{"formula": "ilmenite NaSbO3", "sg": "R-3", "xc": "PBEsol", "magnetic moment [μ_B/atom]": 0.00}
{"formula": "CsTl4I5", "sg": "P4/mmm, No. 123", "xc": "r2SCAN+rVV10", "ρ [g/cm3]": 6.84, "formation energy ΔE_cp relative to the most competing phases [meV atom⁻¹]": 17, "atomisation energy per atom [eV per atom]": 2.67}
{"formula": "Os2TaIn", "sg": "Fm-3m, No. 225", "xc": "r²SCAN", "magnetic moment [μ_B/atom]": 0.00}
{"formula": "Cs2AgCoF6", "sg": "Fm-3m, No. 225", "xc": "r²SCAN", "enthalpy of formation [eV per atom]": -2.40}
{"formula": "MgCoNi2B2", "sg": "P6222, No. 180", "case": "no spin", "xc": "r²SCAN", "ρ [g/cm3]": 6.31, "atomisation energy per atom [eV per atom]": 5.00, "DOS(E_F) [per eV per atom]": 0.175}
{"formula": "MnCr2O4", "sg": "Fd-3m", "xc": "r²SCAN", "magnetic moment [μ_B/atom]": 0.14, "expt.": "saturation moment per atom = 0.171 μB (spinel, 4 K)"}
{"formula": "LiCuMnS2", "sg": "P21/m, No. 11", "xc": "r²SCAN", "magnetic moment [μ_B/atom]": 0.00}
{"formula": "LaNi2BiAs", "sg": "P4/nmm", "xc": "r²SCAN", "magnetic moment [μ_B/atom]": 0.00}
{"formula": "Mg2Cr5S7", "sg": "P1", "xc": "r²SCAN", "maximum local magnetic moment [μ_B]": 3.46, "μ_0M_s [T]": 0.00, "magnitude of the spin polarization at the Fermi level [%]": 0.0, "magnetic energy difference ΔE = E_other − E_FM (lowest-energy other order) [meV per magnetic atom]": -41}
{"formula": "MoSi2-type TaNi2", "xc": "r²SCAN", "enthalpy of formation [eV per atom]": -0.32}
{"formula": "Fe2BO4", "sg": "Pnma, No. 62", "xc": "r²SCAN", "ρ [g/cm3]": 4.77, "formation energy ΔE_cp relative to the most competing phases [meV atom⁻¹]": 23, "atomisation energy per atom [eV per atom]": 5.76, "DOS(E_F) [per eV per atom]": 0.59}
{"formula": "CaSn2Cl6", "sg": "Amm2, No. 38", "xc": "r2SCAN+rVV10", "atomic volume [Å3/atom]": 24.6}
{"formula": "zavaritskite (BiOF)", "sg": "P4/nmm", "xc": "PBE", "calculated band gap [eV]": 3.16, "expt.": "band gap = 3.64 eV"}
{"formula": "Cs2PtAs2", "sg": "Cmcm, No. 63", "xc": "r2SCAN with spin-orbit coupling", "VBM spin splitting (r2SCAN) [meV]": 0.000, "r2SCAN Rashba coefficient α_R at the valence band maximum [eV Å]": 0.00, "CBM spin splitting (r2SCAN) [meV]": 0.000, "r2SCAN Rashba coefficient α_R at the CBM [eV Å]": 0.00, "r2SCAN VBM valley splitting [meV]": 0.000}
{"formula": "MnFe2O2F4", "sg": "P42/mnm, No. 136", "case": "transition: Néel", "xc": "r2SCAN+U fit to orders", "T_N^MF (total-energy mapping) [K]": 602, "Curie-Weiss temperature from energy mapping [K]": -711, "spin-wave bandwidth from exchange constants fitted to magnetic orderings [meV]": 71, "spin-wave velocity v_sw from exchange constants fitted to different magnetic orders [km/s]": 18.6}
{"formula": "CoCl2", "sg": "Imma, No. 74", "xc": "r2SCAN+rVV10", "atomic volume [Å3/atom]": 20.4, "expt.": "CoCl2 (R-3m): volume = 21.09 Å³/atom (diffraction)"}
{"formula": "Gd2Mg2W3O14", "sg": "C2, No. 5", "xc": "r2SCAN+U", "ρ [g/cm3]": 7.31, "formation energy ΔE_cp relative to the most competing phases [meV atom⁻¹]": 70}
{"formula": "TaMo2Si6", "sg": "I4/mmm, No. 139", "xc": "r²SCAN", "bulk modulus B_0 [GPa]": 209}
{"formula": "LiGeTaO5", "sg": "C2/c", "xc": "PBE", "enthalpy of formation [eV per atom]": -2.31}
{"formula": "CsAg2F7", "sg": "Cmce, No. 64", "xc": "r²SCAN", "atomic volume [Å3/atom]": 16.4}
{"formula": "GdCo2Ni4Si4", "sg": "Amm2, No. 38", "xc": "r²SCAN", "bulk modulus B_0 [GPa]": 190}
{"formula": "BaLuO2Cl", "sg": "Cmcm, No. 63", "xc": "r²SCAN", "calculated minimum direct band gap [eV]": 4.04}
{"formula": "Ag2Se", "sg": "Pm-3m", "xc": "PBE", "magnetic moment [μ_B/atom]": 0.00}
{"formula": "BeGaAlO4", "sg": "R3m, No. 160", "xc": "r²SCAN", "enthalpy of formation [eV per atom]": -2.66}